Calculations on the cubic C (111) surface (Fd-3m, No. 227) (8.2 Å film, hydrogen-capped) with hybrid DFT (HSE06) yield a conduction band minimum below the vacuum level of 0.79 eV. With DFT (PBEsol), we obtain for the (11-20) surface of AgGaSeTe (P3m1) (7.7 Å film) a conduction band minimum below the vacuum level of 4.34 eV. Calculations on a 2D sheet of 2H-Te2W (2 layers) with rev-vdW-DF2 yield a conduction band minimum below the vacuum level of 3.84 eV. With vdW-DF, we obtain for a sheet of GeCr2SiTe6 (R3) (2 layers) a conduction band minimum below the vacuum level of 4.49 eV. Calculations on the monoclinic Ge2SeSnTe2 (010) surface (Cm, No. 8) (8.5 Å film) with HSE06@PBE yield a conduction band minimum below the vacuum level of 3.75 eV. With r²SCAN+D4, we obtain for a 2D sheet of rhombohedral ordered InTe0.5Se0.5 (R3m, No. 160) (3 layers) (remark: doubtful) a conduction band minimum below the vacuum level of 4.14 eV. Calculations on the trigonal F6K2Ti (10-10) surface (P-3m1, No. 164) (4.9 Å film) with r²SCAN+D3(BJ)-ATM yield a conduction band minimum below the vacuum level of 2.25 eV. Calculations on Va_S^× in a sheet of ordered AlSe0.5S0.5 (36-atom cell) with DFT (PBEsol) yield a conduction band minimum below the vacuum level of 4.41 eV. With DFT (r2SCAN), we obtain for the (010) surface of MgCdHgTe3 (Imm2) (6.9 Å film) a conduction band minimum below the vacuum level of 3.79 eV. Calculations on a 2D sheet of monoclinic S4SnTi (C2/m, No. 12) (1 layer) with PBE+D3(BJ) yield a conduction band minimum below the vacuum level of 6.28 eV. With HSE06@PBE, we obtain for a 2D sheet of rhombohedral BiSSbTe2 (R3m, No. 160) (1 layer) (remark: doubtful) a conduction band minimum below the vacuum level of 4.06 eV. With HSE06@PBE, we obtain for the hexagonal ordered Si0.5Ge0.5 (10-10) surface (P6_3mc, No. 186) (13.6 Å film, hydrogen-capped) a conduction band minimum below the vacuum level of 3.42 eV. With DFT (PBEsol), we obtain for the rhombohedral AlGaO3 (0001) surface (R-3, No. 148) (4.4 Å film) a conduction band minimum below the vacuum level of 3.11 eV. Calculations on the cubic OSZr (001) surface (P2_13, No. 198) (11.5 Å film) with DFT (LDA) yield a conduction band minimum below the vacuum level of 3.18 eV. With DFT (PBEsol), we obtain for the trigonal ordered Mg0.75Hg0.25S0.25Te0.75 (11-20) surface (P3m1, No. 156) (4.5 Å film) a conduction band minimum below the vacuum level of 3.28 eV. With DFT (PBE), we obtain for the (11-20) surface of SnGe4SeTe4 (R3m) (8.4 Å film) a conduction band minimum below the vacuum level of 3.98 eV. Calculations on a 2D sheet of tungstenite (S2W) (P6_3/mmc, No. 194) (1 layer) with DFT (LDA) yield a conduction band minimum below the vacuum level of 3.92 eV. In the lab, S2W (R3m) shows an electron affinity of 3.62 eV (film, 1 layer, inverse photoemission with UPS). Calculations on a 2D sheet of rhombohedral HfO3Sn (R-3, No. 148) (1 layer) with rev-vdW-DF2 yield a conduction band minimum below the vacuum level of 2.12 eV. Calculations on a 2D sheet of 3R-MoSSe (3 layers) with PBE+D3(BJ) (remark: doubtful) yield a conduction band minimum below the vacuum level of 5.45 eV. Calculations on a 2D sheet of monoclinic ordered W0.5Mo0.5SSe (Cm, No. 8) (2 layers) with DFT (LDA) (remark: doubtful) yield a conduction band minimum below the vacuum level of 4.17 eV. With HSE06@PBE, we obtain for the w-BN (11-20) surface (5.1 Å film) a conduction band minimum below the vacuum level of 2.04 eV. In the lab, BN (cubic, F-43m) shows an electron affinity of -0.3 eV. Calculations on a 2D sheet of monoclinic ordered MoTe1.5S0.5 (Cm, No. 8) (2 layers) with HSE06@PBE (remark: doubtful) yield a conduction band minimum below the vacuum level of 3.31 eV. Calculations on the trigonal ordered In0.5Ga0.5Sb (11-20) surface (P3m1, No. 156) (4.5 Å film) with HSEsol yield a conduction band minimum below the vacuum level of 3.66 eV. With DFT (LDA), we obtain for the tetragonal Cd3STe2 (100) surface (I-4m2, No. 119) (6.8 Å film) a conduction band minimum below the vacuum level of 4.42 eV. Calculations on the monoclinic InS3Sc (010) surface (Cm, No. 8) (3.8 Å film) with DFT (LDA) yield a conduction band minimum below the vacuum level of 4.56 eV. Calculations on the stannite CdCu2GeSe4 (100) surface (I-42m, No. 121) (11.5 Å film) with DFT (PBE) yield a conduction band minimum below the vacuum level of 4.71 eV. Calculations on the fcc H3La (110) surface (11.7 Å film) with DFT (PBEsol) yield a conduction band minimum below the vacuum level of 1.86 eV. With DFT (PBE), we obtain for the tetragonal ordered KCl0.5Br0.5 (110) surface (P4/mmm, No. 123) (9.8 Å film) a conduction band minimum below the vacuum level of 1.51 eV. With DFT (PBEsol), we obtain for the zincblende SeZn (110) surface (6.0 Å film) a conduction band minimum below the vacuum level of 3.75 eV. Experimentally, it has an electron affinity of 4.12 eV ((110) face, photoemission ionisation energy minus band gap). Calculations on the vacancy-ordered double perovskite Cs2I6Sn (111) surface (13.9 Å film) with PBE0@PBE yield a conduction band minimum below the vacuum level of 4.88 eV. With DFT (PBE), we obtain for the orthorhombic O3TiZn (010) surface (Pna2_1, No. 33) (10.2 Å film) a conduction band minimum below the vacuum level of 4.06 eV. With DFT (r2SCAN), we obtain for the (11-20) surface of YTeCl (P63mc) (8.5 Å film) a conduction band minimum below the vacuum level of 3.40 eV.